DFT results

Task: estimate the DFT-PBE result for Ir3Al3Si4 (Im-3m).
Answer: net spin moment 0.00 μB/atom

Task: estimate the DFT (r2SCAN) result for Li7N2F (#63).
Answer: net spin moment 0.00 μB/atom

Q: What does DFT (r2SCAN) give for SrCa5Sn3 (#156)?
A: The net spin moment is 0.00 μB/atom.

Task: estimate the DFT-PBE result for Ba2ZrS4 (I4/mmm).
Answer: net spin moment 0.00 μB/atom

Task: estimate the DFT (r2SCAN) result for Pt5GaP (#123).
Answer: net spin moment 0.00 μB/atom

Task: estimate the hybrid DFT (HSE06) result for RbHfOF3 (#164).
Answer: net spin moment 0.00 μB/atom

Q: What does DFT (r2SCAN) give for Cs2TlSrBr5 (#140)?
A: The net spin moment is 0.00 μB/atom.

Q: What does DFT (r2SCAN) give for GdAg2Ge2 (#139)?
A: The net spin moment is 0.00 μB/atom.

Q: What does r2SCAN+U give for CaMnRh2O6 (#193)?
A: The net spin moment is 0.00 μB/atom.

Q: What does r2SCAN+U+rVV10 give for Tl2CuCoCl6 (#87) (remark: the magnetic order is undecided)?
A: The net spin moment is 0.20 μB/atom.

Q: What does r2SCAN+U give for KTlFe2O4 (#148)?
A: The net spin moment is 0.00 μB/atom.

Task: estimate the DFT (r2SCAN) result for Mn2PdAu2 (I4/mmm).
Answer: net spin moment 0.00 μB/atom

Q: What does r2SCAN+U give for Cr3WO8 (#71)?
A: The net spin moment is 0.67 μB/atom.

Task: estimate the rev-vdW-DF2 result for Pt2TeCl4 (#6).
Answer: net spin moment 0.00 μB/atom

Q: What does DFT-PBE give for Ir2Sn (#62)?
A: The net spin moment is 0.00 μB/atom.

Experiment gives Eu2SiO4 (orthorhombic, Pnma) a saturation moment per atom of 1.71 μB (powder, 0 K).
Q: What does r2SCAN+rVV10 give for europium orthosilicate (Eu2SiO4) (#12)?
A: The net spin moment is 2.00 μB/atom.

Task: estimate the DFT (r2SCAN) result for AgInTeSe (#24).
Answer: net spin moment 0.00 μB/atom

Experiment gives CrSBr (Pmmn) a saturation moment per atom of 0.9167 μB (orthorhombic layered van der Waals, single crystal, in a saturating field, magnetization).
Q: What does DFT-PBE give for CrSBr (Pmmn)?
A: The net spin moment is 1.00 μB/atom.

Q: What does hybrid DFT (HSE06) give for Na2CdO2 (#15)?
A: The net spin moment is 0.00 μB/atom.

Q: What does DFT (r2SCAN) give for Li2MnBr4 (#65)?
A: The net spin moment is 0.00 μB/atom.

Q: What does r2SCAN+rVV10 give for thallic sulfide (Tl2S3) (#36)?
A: The net spin moment is 0.00 μB/atom.

Task: estimate the r2SCAN+rVV10 result for In2ZrBr6 (#147).
Answer: net spin moment 0.00 μB/atom

Q: What does r2SCAN+U give for MnTaBr6 (#162) (remark: the magnetic order is undecided)?
A: The net spin moment is 0.50 μB/atom.

Task: estimate the r2SCAN+rVV10 result for BaAs3 (C2/m).
Answer: net spin moment 0.00 μB/atom